DFT results

Crystal	Space group	System	Functional	Remark	Result	measured
CsMnTe2	P-1, no. 2	V_Te[0] (3-fold site), 32 atoms per supercell, pure elements as reference	N12	doubtful: it includes the strain energy of another functional's geometry	energy of formation 1.50 eV	-
Fe7Si	I4/mmm, no. 139	(100) facet, 9.8 Å thin film	HSE06	-	magnetic moment 2.38 μB per atom	-
Hf3Ru2Ir	P4/mmm	neutral Hf vacancy (next to 8 Ru), 24-atom cell	r2SCAN-L	-	DOS near EF (about ±0.4 eV) 0.296 states/eV per atom	-
BiSbSeTe2	R-3m	sheet, 2 layers	PBEsol+D3	-	ionization energy 5.12 eV	-
PdSc6Si2	P31m, no. 157	-	N12	-	DOS near EF (about ±0.4 eV) 1.359 states/eV per atom	-
NiO	R-3m, no. 166	Rh_Ni, site fraction 1/14	PBEsol	-	length of lattice vector a 2.941 Å; c lattice constant 7.112 Å; average nearest-neighbor distance at the 6-coordinate dopant site 2.092 Å; lattice volume change on a per-atom basis 1.615 %	-
Au4CuSn3	P-6m2	Cd substituting for Cu, 1 in 4	HSE06	-	DOS near EF (about ±0.4 eV) 0.338 states/eV per atom	-
BiS2Sb3Se4	Pm, no. 6	-	HSE06+D3(BJ)	doubtful: it includes the strain energy of another functional's geometry	formation energy referenced to the R3m phases of Sb2SSe2 and Bi2SSe2 0.503 meV/atom	-
O3SnSr	Cmcm, no. 63	(110) facet, 12.2 Å thin film	HSE06	-	ionization energy 5.67 eV	O3SnSr (Pnma): ionisation energy = 8.024 eV (film, 11 nm, in situ UPS)
CdS2Zn	Pna21, no. 33	(010) facet, 11.9 Å thin film	HSE06	-	ionization energy 6.75 eV	-
In2Sn5	Immm	(100) surface, 8.5 Å film	LDA	-	calculated band gap 0.00 eV	-
H4PtSr	Immm, no. 71	Ag_Pt, site fraction 1/6	PBEsol	-	substitution energy 2.93 eV	-